Calculated properties

CaBiAlO4 (calcium bismuth aluminum oxide) (I4mm) by HSE06 => calculated band gap 3.41 eV
Pb2InTaO6 (lead indium tantalum oxide) (R3) by r²SCANh => calculated band gap 4.04 eV
CsClO4 (P2_1/m) by r2SCAN => calculated band gap 6.53 eV
PbHfO3 (lead hafnium oxide) (Pnma) by HSE06 => calculated band gap 3.13 eV [lab value: PbHfO3 (perovskite, Pbam): band gap = 3.4 eV (optical measurement)]
BaBiCuS3 (barium bismuth copper sulfide) (Cmcm) by HSE06 => calculated band gap 2.24 eV
La2YZr2Si4 (lanthanum yttrium zirconium silicide) (Pc) by r2SCAN => calculated band gap 0.00 eV
FeSbO4 (Pnc2) by HSE06 => calculated band gap 3.48 eV
NaMgBi intermetallic (P4/nmm) by HSE06 with spin-orbit coupling => calculated band gap 0.14 eV
Dy2SiTe (Pm) by PBEsol (remark: 4f levels left out) => calculated band gap 0.00 eV
LiLa2SbO6 (P2_1/c) by HSE06 => calculated band gap 6.08 eV
zinc-blende CoO by r²SCAN+U => calculated band gap 1.47 eV
cubic HfO2 (Fm-3m) by HSE06 => calculated band gap 5.42 eV [lab value: HfO2 (phase not stated): band gap = 5.65 eV (indirect)]
orthorhombic SnSe (Pnma) by HSE06 => calculated band gap 1.19 eV [lab value: band gap = 0.9 eV (orthorhombic)]
Cs2GeXeF6 (I4/mmm) by r²SCAN+rVV10 => calculated band gap 6.91 eV
RbCd2P3 (rubidium cadmium phosphide) (Imm2) by HSE06 => calculated band gap 0.00 eV
Cu2SO4 (Fddd) by HSE06 => calculated band gap 3.07 eV